{"formula": "Re7B3", "sg": "P63mc", "xc": "r²SCAN", "calculated SOC-corrected band gap [eV]": 0.00, "expt.": "band gap = 0 eV (a metal, no gap)"}
{"formula": "TlReOBr4", "sg": "C2/m", "xc": "r2SCAN+rVV10", "calculated SOC-corrected band gap [eV]": 0.00}
{"formula": "SrPt", "sg": "Cmcm", "xc": "r²SCAN", "calculated SOC-corrected band gap [eV]": 0.00}
{"formula": "La2Pt4In5", "sg": "Fmmm", "xc": "r²SCAN", "calculated SOC-corrected band gap [eV]": 0.00}
{"formula": "SrNi2Sb2", "sg": "I4/mmm", "xc": "r²SCAN", "calculated SOC-corrected band gap [eV]": 0.00}
{"formula": "Tl3CrNp2Te6", "sg": "C2/m", "xc": "r2SCAN+rVV10", "calculated SOC-corrected band gap [eV]": 0.00}
{"formula": "SrMgGaSn2", "sg": "I-4m2", "xc": "r²SCAN", "calculated SOC-corrected band gap [eV]": 0.00}
{"formula": "AgCu2SnSe4", "sg": "I-42m", "xc": "r²SCAN", "calculated SOC-corrected band gap [eV]": 0.00}
{"formula": "WFeRuZn", "sg": "F-43m", "xc": "r²SCAN", "calculated SOC-corrected band gap [eV]": 0.00}
{"formula": "YbAgAuSi2", "sg": "I-4m2", "xc": "r²SCAN", "calculated SOC-corrected band gap [eV]": 0.00}
{"formula": "ZnInP", "sg": "R-3m", "xc": "HSE", "calculated SOC-corrected band gap [eV]": 0.00}
{"formula": "HfTiSbAs", "sg": "P63mc", "xc": "r²SCAN", "calculated SOC-corrected band gap [eV]": 0.00}